First-principles data

At the LDA level, HfTi2CN2 [I4mm] shows a near-Fermi-level density of states (DOS, window half-width ≈ 0.2 eV) of 0.331 states/eV per atom.
At the WC level, rock salt lanthanum arsenide (under uniaxial strain of -0.5% in the [111] direction) (remark: doubtful) shows a near-Fermi-level density of states (DOS, window half-width ≈ 0.2 eV) of 0.114 states/eV per atom.
At the WC level, tetragonal HfWS$_{5}$ [I4mm] (at p = 2 GPa) shows a near-Fermi-level density of states (DOS, window half-width ≈ 0.2 eV) of 0.459 states/eV per atom.
At the GFN1-xTB (tight binding) level, a two-dimensional crystal of WMo2ReS8 (in-plane strain: -2.4%, biaxial) shows a near-Fermi-level density of states (DOS, window half-width ≈ 0.2 eV) of 0.352 states/eV per atom, a strain-induced change in total energy of 12.55 meV per atom and a mean in-plane stress (σ$_{xx}$ + σ$_{yy}$)/2 (negative in compression) of -2.690 N/m.
At the PBEsol level, Nb2Si [P-3m1] shows a near-Fermi-level density of states (DOS, window half-width ≈ 0.2 eV) of 0.523 states/eV per atom, a mean Fermi speed of 5.727 10⁵ m/s, a polarization-averaged intraband plasma energy of 5.489 eV, an ab-plane unscreened plasma frequency of 5.757 eV, an ω$_{p}$ ∥ c of 4.910 eV and a direction-averaged resistivity scaling figure of merit (ρ$_{0λ}$) of 11.03 10⁻¹⁶ Ω m².
At the vdW-DF-cx level, WMo [Cmme] (at 6 GPa) shows a near-Fermi-level density of states (DOS, window half-width ≈ 0.2 eV) of 0.552 states/eV per atom and a mean Fermi speed of 7.490 10⁵ m/s.
At the PBE level, trigonal RuIr$_{2}$Ni [P3m1] shows a near-Fermi-level density of states (DOS, window half-width ≈ 0.2 eV) of 1.194 states/eV per atom and a mean Fermi speed of 3.596 10⁵ m/s.
According to PBE, Sn2Si3CGe4 [R3m] (+3% biaxial strain in the (0001) plane, other dimensions held) has a near-Fermi-level density of states (DOS, window half-width ≈ 0.2 eV) of 0.089 states/eV per atom, a strain-induced change in total energy of 19.75 meV per atom and an average in-plane stress (tensile positive) of 4.478 GPa.
At the PBEsol level, an atomically thin sheet of AlGa$_{2}$Sb$_{3}$Te$_{9}$ shows a near-Fermi-level density of states (DOS, window half-width ≈ 0.2 eV) of 0.234 states/eV per atom.
According to r2SCAN, orthorhombic iron monoboride (FeB) [Pnma] (under uniaxial strain of +1% in the [001] direction) has a near-Fermi-level density of states (DOS, window half-width ≈ 0.2 eV) of 0.592 states/eV per atom, a spin polarization ratio near the Fermi energy of -33.73 % and a max. atomic spin moment m$_{s}$ of 1.933 μ_B. In experiments on unstrained FeB (Pnma), the ordered moment is 1.1 μB (for Fe, 4 K, magnetisation).
According to r2SCAN+rVV10, orthorhombic Ru$_{3}$Cu [Pmm2] (lattice fixed to that of Ru$_{3}$Pt) has a near-Fermi-level density of states (DOS, window half-width ≈ 0.2 eV) of 1.277 states/eV per atom and a mean Fermi speed of 2.730 10⁵ m/s.
At the r2SCAN level, hexagonal Au$_{2}$In [P6$_{3}$/mmc] shows a near-Fermi-level density of states (DOS, window half-width ≈ 0.2 eV) of 0.254 states/eV per atom.